Calculated properties

When In1 O7 Sb1 Y2 [Imma] is calculated with r2SCAN, the static dielectric constant ε0 is 19.4.
We ran r2SCAN+U and HSE06 on NiGaCrO4 (nickel gallium chromium oxide) [Imma] and found that its static dielectric constant ε0 is 9.1.
We ran r2SCAN on SrB4S7 [Pmn21] and found that its static dielectric constant ε0 is 10.8.
When CaMnO2 (calcium manganese oxide) [R-3m] is calculated with r2SCAN+U and HSE06, the static dielectric constant ε0 is 18.3.
We ran r2SCAN on Sr2MgZrS5 (strontium magnesium zirconium sulfide) [Cmc2_1] and found that its static dielectric constant ε0 is 27.6.
We ran r2SCAN+U and HSE06 on CoFeF6 (cobalt iron fluoride) [P-1] and found that its static dielectric constant ε0 is 8.7.
When åkermanite-type Ba2CoGe2O7 is calculated with r2SCAN+U and HSE06, the static dielectric constant ε0 is 8.8. Experiment gives Ba2CoGe2O7 (P-421m) a static permittivity of 8 (along c, low-temperature THz transmission).
We ran r2SCAN+U and HSE06 on BaCe2O4 (barium cerium oxide) [Pnma] and found that its static dielectric constant ε0 is 23.6.
When spinel Y2ZnS4 is calculated with r2SCAN, the static dielectric constant ε0 is 14.2.
When ZnVO3 (zinc vanadium oxide) [P-1] is calculated with r2SCAN+U and HSE06, the static dielectric constant ε0 is 20.7.
We ran r2SCAN on Lu2Hf2O7 (lutetium hafnium oxide) [C2/m] and found that its static dielectric constant ε0 is 9.7.
We ran r2SCAN on MgSc2HfS6 (magnesium scandium hafnium sulfide) [R3] and found that its static dielectric constant ε0 is 20.9.